According to r2SCAN, a (101) film of FeAu4 (about 8 Å thick ({551} on the underlying cubic axes)) has an E_vac − EF of 4.97 eV.
At the LDA level, a (100) slab of zirconium titanium arsenide ZrTiAs [I4/mmm] (thickness t = 3.7 Å) shows a mean density of states in a window of roughly ±0.2 eV centred on EF of 1.456 states/eV per atom.
According to PBEsol, a neutral C-on-As antisite defect (C_As) in NbTiCAs [P-3m1] (32 atoms per supercell, pure elements as reference) has an E_form of 2.72 eV.
At the HSE06 level, a (10-10) slab of MgYSc2Zn4 intermetallic [R-3m] (thickness t = 6.8 Å) shows a mean density of states in a window of roughly ±0.2 eV centred on EF of 0.585 states/eV per atom.
According to r2SCAN, a (0001) surface slab of Fe2Co3 intermetallic (approximately 8 Å thick, {111} in cubic notation, with palladium replacing the outermost cobalt) has a theoretical band gap Eg of 0.00 eV.
At the HSE06 level, Sn incorporated on the Al sublattice (Sn_Al) in AlZr3C2 MAX phase (1-in-6 replacement) shows a substitution energy E_sub of -0.84 eV.
At the HSE06+D3(BJ) level, a neutral missing Zr atom (v_Zr) in ZrHfS3Te [P-3m1] (36 atoms per supercell, pure elements as reference) (remark: doubtful: it includes the strain energy of another functional's geometry) shows an E_form of 5.42 eV.
At the r2SCAN+rVV10 level, As incorporated on the O sublattice (As_O) (site 1 of 2) in tin oxide Sn3O4 [P2_1/c] (1-in-16 replacement) (remark: doubtful: the moment doesn't fit the electron count, so bands are partly filled on this k-mesh) shows a net magnetic moment of the simulation cell (spin only) of 0.852 μ_B and a max. atomic spin moment ms of 0.177 μ_B.
According to r2SCAN, Ir6Al2B [Fm-3m] has a volume per atom of 13.5 Å³/atom.
At the HSEsol+SOC level, CoPtB2 [C2/m] shows a mean density of states in a window of roughly ±0.4 eV centred on EF of 0.251 states/eV per atom.
According to PBEsol, As substituting for Ge in Cu2Sb-type MnAlGe [P4/nmm] (1 in 8) has a substitution energy E_sub of 0.07 eV.
According to HISS, the (100) surface of alpha-V2O5 [Pmmn] (7.1 Å film) has a theoretical direct gap Eg,dir of 4.289 eV. Measurements on bulk V2O5 (Pmmn) find a smallest direct gap of 2.3 eV (powder, diffuse reflectance).